First-principles data

HSE06@PBE gives the (11-20) face of PbSnSSe (space group No. 160) (8.5 Å film) an electron affinity χ of 3.4 eV.
r²SCAN predicts that Zr substituting for Ti in Hf3TiN4 (space group Pm-3m) (1 in 4) has a mean density of states in a window of roughly ±0.4 eV centred on E_F of 0.329 states/eV per atom.
PBE predicts that Cd at the Al position (CdAl) (site 1 of 2) in ScInAl2O6 (space group No. 146) (1 in 8) has a calculated maximum bandgap in the neighbourhood of the Fermi energy of 2.971 eV and a calculated E_LUMO − E_HOMO of 0.000 eV.
PET-OMAD-S+D3(BJ) (machine-learned potential) predicts that ordered MoSe1.4Te0.6 (space group No. 8) has a Voigt–Reuss–Hill shear modulus of 39.55 GPa, a Young's modulus E in the Hill approximation of 99.78 GPa and a ν_VRH of 0.262.
LDA predicts that the (11-20) face of ordered AlP0.5As0.25Sb0.25 (space group No. 160) (6.1 Å film) has an electron affinity χ of 5.2 eV.
RPBE predicts that ordered Hf0.5Ti0.5Ge0.5Si1.5 (space group No. 5) (remark: doubtful: it includes the strain energy of another functional's geometry) has a formation enthalpy of -0.4 eV per atom.
r²SCAN predicts that O at the P position (OP) in NaCl-type InP (1 in 16) (remark: doubtful: it includes the strain energy of another functional's geometry) has a substitution energy E_sub of -2.5 eV.
r²SCAN predicts that a neutral missing Se atom (VSe) in a sheet of ordered SnS1.5Se0.5 (36-atom cell) has an electron affinity χ of 5.1 eV.
LDA predicts that neutral C on the Si site (CSi) (next to 1 C) in Si7C (space group No. 215) (32-atom cell, Si-rich) (remark: doubtful: it includes the strain energy of another functional's geometry) has a defect formation enthalpy ΔH_f of 0.9 eV.
vdW-DF predicts that a two-dimensional (2D) nanosheet of SrBiS2F (space group No. 129) (1 layer) has an electron affinity χ of 4.3 eV.
PBEsol gives InGa5N6 (space group No. 146) a calculated maximum bandgap in the neighbourhood of the Fermi energy of 1.360 eV and a calculated E_LUMO − E_HOMO of 1.360 eV.
r²SCAN predicts that As at the S position (AsS) in niningerite (MgS) (3.7% As) has a cell parameter a of 5.217 Å, an avg. dopant–NN distance (6 neighbors) of 2.665 Å and a per-atom volume change ΔV/V_0 of 0.812 %.
PBEsol gives the (10-10) face of PbCdTe2 (space group No. 166) (3.9 Å film) (remark: doubtful: it includes the strain energy of another functional's geometry) a specific surface energy of 0.4 J/m^2.
PBEsol predicts that a neutral missing Sn atom (VSn) in a sheet of SnSSe (under +2.4% of biaxial strain in its plane, 36-atom cell) has a thickness d from the bottommost to the topmost atom of 4.567 Å, a mean radial shift ⟨Δr⟩ of the defect's first neighbours (negative if inward) of -0.148 Å and a greatest distance moved by any host atom of 2.475 Å.
PBEsol predicts that the (010) face of α-V2O5 (space group No. 59) (11.5 Å film) has a specific surface energy of 0.7 J/m^2.
PET-OMAD-S (machine-learned potential) predicts that rock-salt HfC (space group Fm-3m) has a Voigt–Reuss–Hill shear modulus of 160.0 GPa, a Young's modulus E in the Hill approximation of 388.8 GPa, a c11 of 513.5 GPa, a c12 of 84.03 GPa, a c44 of 131.2 GPa and a ν_VRH of 0.215. In experiments on it, the shear modulus is 195 GPa (B1 NaCl, 298 K), the Young's modulus is 460 GPa, the C11 is 500 GPa, the C12 is 114 GPa (B1 NaCl, 298 K), the C44 is 180 GPa (B1 NaCl, 298 K) and the Poisson's ratio is 0.166 (NaCl type, 298 K, sample density 11.94 g/cm3, not fully dense).
PBEsol gives Ge2Si (space group Cm) a cell parameter a of 6.854 Å, a lattice constant b of 11.88 Å and a unit-cell parameter c of 3.957 Å.
HSE06@PBE gives a sheet of W2S3Se (space group Pm) (2 layers) (remark: doubtful) an electron affinity χ of 3.2 eV.
WC gives the (11-20) surface of Ge5SSe2Te2 (space group R3m) (4.0 Å film) an electron affinity χ of 4.1 eV.
PBEsol gives ordered Sn1.5GeSi0.5N4 (space group No. 6) a cell parameter a of 8.362 Å, a lattice constant b of 3.214 Å, a unit-cell parameter c of 8.421 Å and a lattice parameter β (conventional cell) of 119.5 deg.
PBE gives Hf substituting for W in NbWCN (space group Pmm2) (under -4.5% of biaxial strain in the (010) plane (on the ordered crystal's own axes), 1 in 8) (remark: doubtful: it includes the strain energy of another functional's geometry) a substitution energy E_sub of -0.9 eV.
PET-OMat-S (machine-learned potential) predicts that the (0001) surface of β-Ge3N4 (space group P63/m) (7.7 Å film) has a specific surface energy of 2.0 J/m^2.
PBE gives a neutral missing Se atom (VSe) in a sheet of GeSe (36-atom cell) (remark: doubtful) a VBM depth below vacuum of 4.4 eV.
PBEsol predicts that the (110) face of Co2Pd (space group No. 139) (7.4 Å film) has a specific surface energy of 2.3 J/m^2.